{"formula": "weberite-type La3NbO7", "sg": "No. 62", "case": "-2.4% biaxial strain in the (100) plane", "xc": "GW (G₀W₀@r²SCAN)", "calculated Eg^dir [eV]": 4.619}
{"formula": "C6N12O16", "sg": "No. 14", "case": "at 1 GPa", "xc": "LDA", "calculated Eg^dir [eV]": 2.653}
{"formula": "SnMoS4", "case": "2D slab", "xc": "LDA", "remark": "doubtful: the gap is so narrow that the bands may be crossed or inverted", "calculated Eg^dir [eV]": 0.302}
{"formula": "C2H3N", "sg": "No. 14", "xc": "DD-r²SCANH", "calculated Eg^dir [eV]": 11.03}
{"formula": "GaBN2", "sg": "P-4m2", "case": "+2% uniaxial strain along [110]", "xc": "SCAN", "calculated Eg^dir [eV]": 3.968}
{"formula": "C6H5BrN2", "sg": "No. 2", "xc": "DSH", "calculated Eg^dir [eV]": 4.612}
{"formula": "As4Te3S3", "sg": "No. 8", "case": "+1.2% biaxial strain in the (001) plane", "xc": "HSE06+D3", "calculated Eg^dir [eV]": 1.330, "hole effective mass mh* harmonically averaged over directions [mₑ]": 0.682, "E_strained − E_unstrained [meV atom⁻¹]": 1.260, "average in-plane stress (tensile positive) [GPa]": 0.701}
{"formula": "LaOBr", "sg": "No. 129", "case": "on the lattice of YOBr", "measured": "unstrained LaOBr (P4/nmm): optical gap = 5.35 eV (powder, diffuse reflectance edge)", "xc": "M05", "calculated Eg^dir [eV]": 6.085}
{"formula": "LiKSO4", "sg": "I-4", "xc": "HSE06", "calculated Eg^dir [eV]": 7.150}
{"formula": "LiScSeTe", "sg": "No. 160", "xc": "HSE06", "calculated Eg^dir [eV]": 2.514}
{"formula": "AgBC4N4", "sg": "No. 215", "xc": "DD-RSH-CAM", "calculated Eg^dir [eV]": 8.739}
{"formula": "Cd6SnS3Se4", "sg": "No. 8", "case": "+2% biaxial strain in the (001) plane, other dimensions held", "xc": "r2SCAN", "remark": "doubtful: the gap is so narrow that the bands may be crossed or inverted", "calculated Eg^dir [eV]": 1.013}
{"formula": "Ca2AuO2I", "sg": "No. 166", "xc": "HSE03", "calculated Eg^dir [eV]": 3.739}
{"formula": "LiCoC4O4", "sg": "No. 215", "case": "at 2 GPa", "xc": "LDA", "calculated Eg^dir [eV]": 4.055}
{"formula": "BaSrAgSb", "sg": "No. 216", "xc": "AM05", "remark": "doubtful: the gap is so narrow that the bands may be crossed or inverted", "calculated Eg^dir [eV]": 0.613}
{"formula": "C12H12S4", "sg": "No. 14", "xc": "r²SCANh", "calculated Eg^dir [eV]": 2.272}
{"formula": "C4H9PO4Se", "sg": "No. 7", "xc": "GW (G₀W₀@HSE06)", "calculated Eg^dir [eV]": 7.287}
{"formula": "BaNiSe3", "sg": "No. 194", "xc": "HISS", "remark": "doubtful", "calculated Eg^dir [eV]": 0.396}
{"formula": "Kr", "sg": "Im-3m", "measured": "Kr (solid, Fm-3m): band gap = 11.6 eV (single crystal)", "xc": "MS1", "calculated Eg^dir [eV]": 8.109}
{"formula": "Ga2AlB2P5", "sg": "No. 160", "xc": "HSE06", "calculated Eg^dir [eV]": 1.572}
{"formula": "K2Ge2Br4ICl", "sg": "No. 6", "xc": "HSE06", "calculated Eg^dir [eV]": 3.243}
{"formula": "MgAg2SnS4", "sg": "No. 111", "xc": "r²SCANh", "calculated Eg^dir [eV]": 1.615}
{"formula": "Sr3Ge2O7", "sg": "No. 139", "case": "+1.5% uniaxial strain along [110]", "xc": "HSE06", "calculated Eg^dir [eV]": 3.768}
{"formula": "Sn2Pt2S6TeSe", "sg": "No. 1", "xc": "LDA", "calculated Eg^dir [eV]": 0.656}
{"formula": "La4SnPbO10", "sg": "No. 10", "xc": "TASK", "calculated Eg^dir [eV]": 2.275}
{"formula": "BaCa2NP", "sg": "No. 123", "case": "at 1.5 GPa", "xc": "HSE12s", "calculated Eg^dir [eV]": 0.491}
{"formula": "MgTa2S4", "sg": "No. 44", "case": "at 12 GPa", "xc": "v2-sregTM", "calculated Eg^dir [eV]": 0.497}
{"formula": "C16H11ClO", "sg": "No. 1", "case": "+1.5% uniaxial strain along [010]", "xc": "HISS", "calculated Eg^dir [eV]": 3.400, "hole effective mass mh* harmonically averaged over directions [mₑ]": 2.880}
{"formula": "Hf3SnO8", "sg": "No. 115", "xc": "HSE06", "calculated Eg^dir [eV]": 4.287}
{"formula": "SrMg2F6", "sg": "No. 12", "xc": "r2SCAN", "calculated Eg^dir [eV]": 7.910}
{"formula": "SO2Cl2", "sg": "Fdd2", "case": "at 4 GPa", "xc": "r²SCAN+rVV10", "calculated Eg^dir [eV]": 4.708}
{"formula": "Bi2GeO5", "sg": "No. 36", "case": "-1.5% biaxial strain in the (001) plane", "measured": "Bi2GeO5 (orthorhombic, Cmc21): optical gap = 3.35 eV (powder, nanostructure, from absorption edge near 370 nm, nanosheet microflowers, UV-vis diffuse reflectance)", "xc": "HSE06", "calculated Eg^dir [eV]": 3.810}